{"compound": "Ag2ZnGeS2Se2", "space_group": "Fmm2", "method": "r2SCAN meta-GGA", "conduction-band effective mass [m_e]": 0.11}
{"compound": "VCu8", "space_group": "I4/mmm", "method": "r2SCAN meta-GGA", "density of states N(E) averaged over approximately EF ± 0.2 eV [states/eV per atom]": 0.467, "spin polarization ratio near the Fermi energy [%]": 23.74, "largest atomic spin magnetic moment [Bohr magnetons]": 2.127}
{"compound": "VMoNi4", "space_group": "Pmmn", "method": "r2SCAN meta-GGA", "average volume per atom [Å³ per atom]": 12}
{"compound": "In4BNP4", "space_group": "R3m", "system": "uniaxial strain ε = -2.4% along [0001]", "method": "r2SCAN meta-GGA", "remark": "doubtful: the gap is so narrow that the bands may be crossed or inverted", "calculated band gap Eg [eV]": 0.0}
{"compound": "copper monoxide (CuO)", "space_group": "P4_2/mmc", "system": "shear strain of +3% between the [001] and [100] directions", "method": "SG4", "density of states N(E) averaged over approximately EF ± 0.2 eV [states/eV per atom]": 0.550, "mean magnitude of the group velocity on the Fermi surface [10⁵ m/s]": 3.032, "ΔE vs. the undeformed cell [meV/atom]": 0.225, "σ_shear [GPa]": 0.213}
{"compound": "AgGaSe2O8", "space_group": "C2/m", "system": "uniaxial strain ε = +1.2% along [001]", "method": "r2SCAN meta-GGA", "conduction-band effective mass [m_e]": 0.42}
{"compound": "MgInFeCl6", "space_group": "P312", "method": "r2SCAN meta-GGA", "formation enthalpy [eV/atom]": -1.4}
{"compound": "Hf3NbC2N2", "space_group": "R-3m", "method": "r2SCAN meta-GGA", "calculated band gap Eg [eV]": 0.0}
{"compound": "Sc2PtPdGa2", "space_group": "P-6m2", "method": "DFT (PBEsol)", "stiffness matrix element C33 [GPa]": 146.4, "stiffness matrix element C44 [GPa]": 38.99, "Poisson's ratio νH in the Hill approximation": 0.320, "polycrystalline longitudinal sound velocity [km/s]": 4.725, "shear sound speed (polycrystalline) [km/s]": 2.430, "θD^el [K]": 317.3}
{"compound": "beta-silver aluminium oxide", "method": "DD-PBE0", "calculated minimum vertical band gap [eV]": 3.131, "median energy of optical transitions [eV]": 10.64}
{"compound": "CdI2-type hafnium(IV) telluride", "system": "shear strain of +0.75% between the [1-100] and [11-20] directions", "method": "r²SCAN+D3(BJ)", "density of states N(E) averaged over approximately EF ± 0.2 eV [states/eV per atom]": 0.162, "mean magnitude of the group velocity on the Fermi surface [10⁵ m/s]": 3.666, "ΔE vs. the undeformed cell [meV/atom]": 0.180, "σ_shear [GPa]": 0.252}
{"compound": "Ti2FeIr2CuGa2", "space_group": "P-4m2", "method": "AM05", "net magnetization [μB/atom]": 0.1}
{"compound": "Ga2SSe2", "space_group": "Immm", "method": "DFT (PBEsol)", "average volume per atom [Å³ per atom]": 20}
{"compound": "Ca2LaNbO6", "space_group": "P2_1/c", "method": "MACE-MPA-0 (machine-learned potential)", "lowest q = 0 optical phonon frequency ν_opt (minus sign if imaginary) [cm⁻¹]": -60.09}
{"compound": "tungsten(IV) selenide (WSe2)", "space_group": "P-6m2", "system": "shear strain of +1.8% between the [11-20] and [1-100] directions", "method": "r2SCAN meta-GGA", "orientationally averaged effective hole mass (harmonic average) [m_e]": 0.937, "experiment": "WSe2 (monolayer, P63/mmc): hole mass 0.45 m_e (monolayer, temperature dependence of Shubnikov-de Haas oscillation amplitude)"}
{"compound": "PbMgF4", "space_group": "Cmcm", "method": "DFT (PBEsol)", "conduction-band effective mass [m_e]": 0.74}